Calculated properties

tetragonal PTO ((001)-plane biaxial strain: -2%) was studied in PBEsol, where its lowest ω_opt(Γ) (< 0 if imaginary) equals 100.2 cm⁻¹, its average ε∞ equals 6.713, its n_avg (long-wavelength limit, mean over directions) equals 2.591 and its optical birefringence (extraordinary minus ordinary) equals -0.093. Experiment gives unstrained PbTiO3 (P4mm) an electronic permittivity of 6.25 and a refractive index of 2.668 (ceramic, at 633 nm, 300 K, ellipsometry).
Within LDA, palladium ((001)-plane biaxial strain: -2%) is found to have a mean atomic volume of 14.0 Å3/atom. In experiments on unstrained Pd (Fm-3m), the volume is 14.75 Å³/atom (diffraction).
Ga₄As₃ (R3̄m) was studied in LDA, where its density of electronic states g(E) within roughly 0.2 eV on either side of the Fermi level equals 0.423 states/eV per atom.
Hf₃Si₅C₈ (P4̄) was studied in PBEsol (remark: doubtful: it includes the strain energy of another functional's geometry), where its E_f equals -0.03 eV per atom.
As2AlB3N6 (P3m1) (at 4 GPa) was studied in r2SCAN+D3(BJ), where its unit-cell parameter a equals 2.634 Å, its cell parameter along the c axis equals 19.92 Å, its D_calc equals 4.068 g/cm^3, its average nearest-neighbour interatomic distance equals 1.748 Å, its shortest B–X distance (X in the first shell) equals 1.521 Å and its longest B–X distance (X = first-shell neighbor) equals 1.521 Å.
hexagonal GST-147 (P3̄m1) ((0001) plane strained biaxially by +2.4%, remaining dimensions unchanged) was studied in rVV10 (remark: without LO-TO splitting), where its top zone-centre optical mode equals 150 cm⁻¹.
CoNiIn (P3m1) (+2% biaxial strain in the (0001) plane) was studied in PBEsol, where its out-of-plane strain normal to (0001) equals -1.149 %.
TaZrF₆ (I4/mmm) was studied in PBE, where its density of electronic states g(E) within roughly 0.4 eV on either side of the Fermi level equals 0.753 states/eV per atom.
Within PBEsol, Al₂CoRu (P4/mmm) (under an applied pressure of 9 GPa) is found to have a density of electronic states g(E) within roughly 0.2 eV on either side of the Fermi level of 0.520 states/eV per atom and a mean carrier speed at the Fermi energy of 4.142 10⁵ m/s.
Within PBE, TlCr₃B₄ (Pmmm) is found to have an E_f of -0.11 eV per atom.
NiBiO₂S (P4mm) was studied in HSEsol, where its largest on-site spin moment equals 1.256 μB.
titanium orthosilicate (Cmmm) was studied in TASK, where its CBM effective mass equals 1.02 m0.
A two-dimensional structure of cadmium chloride was studied in r2SCAN, where its average in-plane Young's modulus of the sheet equals 28.47 N/m.
Ni₂PtIrSi₄ (Pm) (uniaxial strain ∥ [001]: +1%) was studied in MACE-MPA-0 (machine-learned potential), where its mean atomic volume equals 13.7 Å3/atom.
Y2ScBN4 (P2/m) was studied in r2SCAN0 (remark: doubtful: the step to a band edge, which was taken from another method's bands, may not hold here), where its computed Eg equals 2.18 eV.
Within PBEsol, rock-salt germanium telluride is found to have an arithmetic mean of the Voigt and Reuss shear moduli of 47.51 GPa, an E_VRH of 111.8 GPa and a ΔE (vs. R3m phase) of 7.58 meV per atom. In the lab, GeTe (R3m) shows a shear modulus of 20 GPa (resonant ultrasound spectroscopy at room temperature). In the lab, GeTe (rhombohedral, R3m) shows a Young's modulus of 58.5 GPa (ceramic, 300 K, derived from ultrasonic sound velocities).
Ba2ZrSnO6 (P4/mmm) was studied in r2SCAN (remark: doubtful: it includes the strain energy of another functional's geometry), where its E_f equals -3.10 eV per atom.
Within PBE, CaAl2Ge2 (P-3m1) (-0.8% uniaxial strain along [0001]) is found to have a mean atomic volume of 21.8 Å3/atom. Experiment gives unstrained CaAl2Ge2 (P-3m1) a volume of 21.68 Å³/atom (293 K, diffraction).
CuAu-ordered GaAlN2 (P-4m2) was studied in PET-MAD-S 1.6 (machine-learned potential), where its arithmetic mean of the Voigt and Reuss shear moduli equals 121.4 GPa, its E_VRH equals 302.5 GPa, its elastic tensor component C11 equals 400.1 GPa, its elastic tensor component C12 equals 43.21 GPa, its elastic tensor component C13 equals 151.5 GPa and its elastic tensor component C33 equals 291.4 GPa.
ordered InP₀.₆As₀.₄ (Cm) (uniaxial strain ∥ [010]: -2.4%) was studied in r2SCAN, where its elastic strain energy equals 4.379 meV per atom and its longitudinal stress in uniaxial tension (+) or compression (−) equals -2.191 GPa.
SnGaRu₆ (P6̄m2) was studied in SevenNet-l3i5 (machine-learned potential), where its lowest ω_opt(Γ) (< 0 if imaginary) equals -26.79 cm⁻¹.
Pt₃Ge (C2/m) was studied in PBE (remark: doubtful), where its density of electronic states g(E) within roughly 0.2 eV on either side of the Fermi level equals 0.252 states/eV per atom.
Within PBE, Sn₂S₂SeTe (P3m1) is found to have a density of electronic states g(E) within roughly 0.2 eV on either side of the Fermi level of 0.524 states/eV per atom.
Within PBEsol, Ta2MoHg (Fm-3m) is found to have a lowest ω_opt(Γ) (< 0 if imaginary) of 116.2 cm⁻¹.